- C$_{28}$H$_{22}$O$_2$S$_4$ in P2$_1$/c, at 0.5 GPa: SCC-DFTB+LJ (tight binding) calculated band gap 1.31 eV
- Co$_2$Sn$_3$ in P$\bar{3}$m1: MS2 (remark: doubtful: it includes the strain energy of another functional's geometry) formation energy -0.06 eV/atom
- Co$_2$Pt$_5$Ni$_3$ in C2/m, -0.8% biaxial strain in the (001) plane: PET-OMat-S (machine-learned potential) energy relative to the unstrained cell 1.740 meV/atom, mean in-plane stress, positive in tension -2.608 GPa
- CSe$_2$ (carbon diselenide) in Pa$\bar{3}$: rev-vdW-DF2 formation energy 1.48 eV/atom
- CsH5P2O8 in P-1, -1.5% biaxial strain in the (100) plane: PBEsol volume 12.0 Å³/atom [experiment: unstrained CsH5P2O8 (P-1): volume 12.22 Å³/atom (diffraction)]
- Nb$_5$Pb in Cmmm, +3.6% shear strain between [001] and [100]: r2SCAN mean distance to the nearest neighbour 2.833 Å, shortest distance from Pb to its first shell of neighbours 2.870 Å, longest distance from Pb to its first shell of neighbours 3.498 Å
- Mg2CuHg3O6 in C2/m: PBEsol magnetic moment 0.08 μB/atom
- LiCrSe$_2$ in R$\bar{3}$m: HSE03 electron effective mass 0.74 m_e